LaScO3 in I4/mcm was studied in DFT-HSE06, where its calculated band gap equals 4.71 eV. Experimentally, LaScO3 (Pnma) has a band gap of 6.0 eV (onset of optical conductivity). Within GLLB-SC, InGa3Al2As6 in C2 (+3.6% shear strain between [001] and [010]) is found to have a calculated band gap of 0.98 eV. Co5PdNi in Cm (+2% biaxial strain in the (001) plane) was studied in DFT-PBE, where its calculated band gap equals 0.00 eV. Within DFT-HSE06, FePS3 in C2/m (+2.4% biaxial strain in the (001) plane) (remark: not the ground state) is found to have a calculated band gap of 2.67 eV. Within HSE06@PBE, Cs3Bi2Br9 in P-3m1 (+3% uniaxial strain along [1-100]) is found to have a calculated band gap of 3.09 eV. In experiments on unstrained Cs3Bi2Br9 (layered vacancy-ordered perovskite, P-3m1), the optical gap is 2.46 eV (powder, UV-vis reflectance). Sn2S3Se in P3m1 (-1% biaxial strain in the (0001) plane) was studied in optB88-vdW, where its calculated band gap equals 0.24 eV. ordered ZnSe0.5Te0.5 in P-4m2 was studied in DFT-r2SCAN, where its calculated band gap equals 1.52 eV. In the lab, ZnSe0.5Te0.5 (alloy, F-43m) shows a band gap of 2.3 eV. Within DFT-HSE06, wurtzite AlN is found to have a calculated band gap of 5.35 eV. Measurements on it find a band gap of 6.2 eV (wurtzite, 298 K). GaAlPSb in Pmm2 (-1% biaxial strain in the (010) plane) was studied in PBE0 (remark: doubtful: the step to a band edge, which was taken from another method's bands, may not hold here), where its calculated band gap equals 1.74 eV. A 2D form of ordered Sn0.5Ge0.5O2 (ε_xx = +1.6%, other strain components zero, x ∥ shortest lattice vector) was studied in DFT-HSE06, where its calculated band gap equals 4.46 eV. Within DFT-PBE, ε-FeSi in P213 (+1.6% uniaxial strain along [001]) (remark: doubtful: the gap is so narrow that the bands may be crossed or inverted) is found to have a calculated band gap of 0.12 eV. In experiments on unstrained FeSi (cubic B20, P213), the band gap is 0.07 eV (single crystal, infrared reflectivity). Sr2TlAsI2 in P-6m2 ((0001) plane strained biaxially by +1.5%) was studied in PW91, where its calculated band gap equals 0.41 eV. Within GLLB-SC, Ge2N2O in Cmc21 (uniaxially strained by -1.2% along [001]) is found to have a calculated band gap of 4.47 eV. Within DFT (LDA), In3GaTe4 in P3m1 (remark: doubtful: the gap is so narrow that the bands may be crossed or inverted) is found to have a calculated band gap of 0.02 eV. tetragonal CsPb2Cl5 was studied in PBE0, where its calculated band gap equals 5.52 eV. When CsPb2Cl5 (I4/mcm) is measured, the optical gap is 4.27 eV (tetragonal layered, optical absorption). Within GW (G₀W₀@PBE), Al3SbAs2 in P3m1 is found to have a calculated band gap of 1.36 eV.